Simulation summary

## CaMgO2 in Fd-3m
DFT-PBE results
volume: 11.8 Å³/atom

## B2NP in P-6m2
r2SCAN+rVV10 results
volume: 12.4 Å³/atom

## FeAsS (iron sulfarsenide) in P21/c, (100) biaxial strain, ε = -1%
DFT-PBEsol results
energy relative to the unstrained cell: 4.127 meV/atom
mean in-plane stress, positive in tension: -4.582 GPa

## ZrSeTe, sheet
DFT-r2SCAN results
density of states within about 0.2 eV of the Fermi level: 0.187 states/eV per atom

## BaCu2O2 in I41/amd, (100) biaxial strain, ε = -4.5%
DFT-PBE results
remark: doubtful
mean in-plane stress, positive in tension: -7.543 GPa

## In3Al3N4Sb2 in P3m1
DFT-r2SCAN results
density of states within about 0.4 eV of the Fermi level: 0.194 states/eV per atom

## HfC (hafnium monocarbide) in P3m1
DFT (LDA) results
volume: 13.5 Å³/atom

## TaVSe2Te2 in P-6m2, using the TaNbSe2Te2 cell parameters
DFT-r2SCAN results
density of states within about 0.2 eV of the Fermi level: 0.727 states/eV per atom
spin polarisation near the Fermi level: 15.04 %
largest spin moment on one atom: 1.367 μB

## ordered InSe0.875S0.125 in Pm
rev-vdW-DF2 results
volume: 29.5 Å³/atom

## Tm3FeSi3 in C2/m
DFT-PBE results
lattice constant a: 10.35 Å
lattice constant b: 4.115 Å
lattice constant c: 13.32 Å
β of the conventional cell: 111.1 °

## YCl3 (yttrium(III) chloride), sheet, biaxial strain ε_∥ = -0.75%
LDA (VWN) results
hole mass (harmonic mean over directions): 1.480 m_e

## PbIn9 in C2
PBE+D3 results
remark: doubtful: it includes the strain energy of another functional's geometry
formation energy: 0.01 eV/atom

## w-boron monoarsenide, (0001) biaxial strain, ε = +1.2%
MACE-MPA-0 (machine-learned potential) results
volume: 14.3 Å³/atom
experimental value: unstrained BAs (F-43m): volume 13.63 Å³/atom (diffraction)

## Janus SnSSe in P3m1
DFT (LDA) results
shear modulus (Hill average): 23.94 GPa
Young's modulus (Hill average): 60.79 GPa
elastic constant C11: 121.1 GPa
elastic constant C12: 35.20 GPa
elastic constant C13: 26.03 GPa

## Mg4ReN4 in P-43m, +3% biaxial strain in the (001) plane
DFT-PBE results
magnetic moment: 0.22 μB/atom

## VRe7GeSi13 in Cm
DFT-PBE results
magnetic moment: 0.03 μB/atom

## Cd3SSe2 in Cm
HSE06@PBE results
calculated smallest direct gap: 1.504 eV

## Ta2CSi in R-3m
PET-OMAD-S (machine-learned potential) results
remark: without LO-TO splitting
highest zone-center phonon: 681 cm-1

## Al2InGa3As6 in P31m, (0001) biaxial strain, ε = -0.8%
GFN1-xTB (tight binding) results
energy relative to the unstrained cell: 1.231 meV/atom
mean in-plane stress, positive in tension: -1.079 GPa

## ordered ScTa0.5Nb0.5O4 in P2, ordered P2 structure with 75% unlike-atom pairs
DFT-HSE06 results
calculated band gap: 5.31 eV

## MgZn in P63/mmc, +1.2% uniaxial strain along [0001]
MACE-MPA-0 (machine-learned potential) results
volume: 18.2 Å³/atom

## rock salt lutetium monobismuthide in Fm-3m, under uniaxial strain of +0.8% in the [111] direction
DFT-PBEsol results
lattice constant a: 6.138 Å
density: 11.03 g/cm³
mean distance to the nearest neighbour: 3.069 Å
shortest distance from Bi to its first shell of neighbours: 3.069 Å
longest distance from Bi to its first shell of neighbours: 3.069 Å
mean transverse strain: -0.260 %
experimental value: unstrained LuBi (NaCl type, Fm-3m): a = 6.156 Å

## W2VS4Se2 in Cm
PBE+D3(BJ) results
volume: 17.9 Å³/atom

## orthorhombic lanthanum lutetium oxide, under uniaxial strain of +2% in the [001] direction
PBE0@PBE results
calculated band gap: 8.17 eV
experimental value: unstrained LaLuO3 (perovskite, Pnma): optical gap 5.6 eV

## BaCaZr2O6 in P4/mmm
DFT-PBE results
electron effective mass: 0.52 m_e

## HfZr2SiO8 in C2/m
SCAN results
hole mass (harmonic mean over directions): 2.376 m_e

## Pb5Zn3S7Se in P3m1
DFT-PBE results
volume: 29.2 Å³/atom

## hcp Zn in P63/mmc, -2% uniaxial strain along [0001]
PBE+D3(BJ) results
remark: doubtful
energy relative to the unstrained cell: 2.397 meV/atom

## CuBiOTe in P4/nmm, +3% uniaxial strain along [001]
DFT-PBE results
calculated band gap: 0.00 eV
experimental value: unstrained CuBiOTe (P4/nmm): band gap 0.4 eV (approximate value)

## Ta3NbWMo3 in Cmm2, +1% biaxial strain in the (001) plane, other dimensions held
r2SCAN+rVV10 results
density of states within about 0.2 eV of the Fermi level: 0.722 states/eV per atom

## WMo2 in P-3m1, +1.2% biaxial strain in the (0001) plane
DFT (LDA) results
density of states within about 0.2 eV of the Fermi level: 0.590 states/eV per atom
mean Fermi velocity: 7.197 10⁵ m/s

## WC-type niobium mononitride
optB86b-vdW results
density of states within about 0.2 eV of the Fermi level: 0.111 states/eV per atom
energy relative to the P63/mmc (form 1) structure: -210.7 meV/atom